Calculated properties

According to PBE+D3(BJ), GaS (R3m) has a static dielectric constant of 9.0. In experiments on GaS (P63/mmc), the static permittivity is 8.63 (average over crystal directions). At the LDA level, Zn2GaAl3O8 (Cm) (+1.6% biaxial strain in the (100) plane) (remark: doubtful) shows a hole mass (harmonic mean over directions) of 1.632 m_e.